We ran r²SCAN+D4 on ordered In₀.₂Ga₀.₈As (I-4m2, no. 119) and found that its volume is 23.6 Å³ per atom.
We ran r²SCAN+D3(BJ) on Al2Sn4O11 (P-1) and found that its volume is 12.4 Å³ per atom.
We ran DFT (PBEsol) on ordered Ge₀.₂₅Sn₀.₆₂₅Si₀.₁₂₅ (Cmm2, no. 35) (+3% biaxial strain in the (001) plane, other dimensions held) (remark: without LO-TO splitting) and found that its top zone-centre optical mode is 308 cm-1.
When ordered Mg₀.₂₅Cd₀.₇₅O (P-43m, no. 215) is calculated with hybrid DFT (HSE06), the volume is 15.1 Å³ per atom.
When RuPt2AuAl2 (P-4m2) (on the lattice of RuPt2CuAl2) is calculated with DFT (r2SCAN), the mean distance to the closest neighbouring atom is 2.502 angstrom and the average of the 4 shortest interatomic distances from the Au site is 2.626 angstrom.
When chalcopyrite GaAgTe₂ is calculated with PET-OMAD-S (machine-learned potential), the frequency of the highest optical mode at Γ in the computed cell is 198.8 cm-1.
We ran DFT (PBEsol) on InCr₂ (I4/mmm, no. 139) and found that its stiffness matrix element C13 is 132.0 GPa, its stiffness matrix element C33 is 221.6 GPa, its stiffness matrix element C44 is 94.59 GPa, its ν_H is 0.284, its longitudinal sound velocity v_l (polycrystalline) is 5.863 km s⁻¹ and its S-wave velocity of the polycrystalline material is 3.221 km s⁻¹.
When ZrNi2Sn (P63/mmc) is calculated with SCAN, the volume is 15.7 Å³ per atom. In experiments on ZrNi2Sn (Fm-3m), the volume is 15.38 Å³/atom (diffraction).
When Y2In3Ga3As8 (P3m1) is calculated with DFT (PBEsol), the lowest optical phonon frequency at Γ (imaginary shown as negative) is -26.25 cm-1.
When ZnAgPt₂ (P4/mmm, no. 123) is calculated with hybrid DFT (HSE06), the lowest optical phonon frequency at Γ (imaginary shown as negative) is 73.71 cm-1.
When BaCd2AgSi (I4mm) is calculated with PET-OMAD-S (machine-learned potential), the stiffness matrix element C44 is 31.41 GPa, the ν_H is 0.301, the longitudinal sound velocity v_l (polycrystalline) is 3.529 km s⁻¹, the S-wave velocity of the polycrystalline material is 1.881 km s⁻¹ and the elastic-constant Debye temperature T_D is 217.4 K.
When PbS₂ (I4/mcm, no. 140) (on the lattice of PbSe2) is calculated with DFT (PBEsol), the computed bandgap is 0.00 eV.
We ran r²SCANh on Ga₃CuP₂Se₂ (P-4m2, no. 115) and found that its computed direct gap E_g,dir is 1.447 eV.
We ran hybrid DFT (HSE06) on TiHfMg₂N₄ (P2/m, no. 10) and found that its formation energy is -1.46 eV/atom.
We ran DFT (r2SCAN) on W₃Ta₂Zr (P4/mmm, no. 123) (on the lattice of ZrTa2Nb3) and found that its 300 K lattice-scattering resistivity in the basal plane is 16.57 μΩ-cm, its phonon contribution to the c-axis resistivity at 300 K is 46.78 μΩ-cm, its λ_e-ph is 0.715 and its mean free path of electrons at 300 K is 4.086 nm.
We ran HSE06+D3 on HP1-SiS₂ (at 4 GPa) and found that its distance from Si to its farthest first-shell neighbor is 2.116 angstrom and its volumetric change is -16.03 %.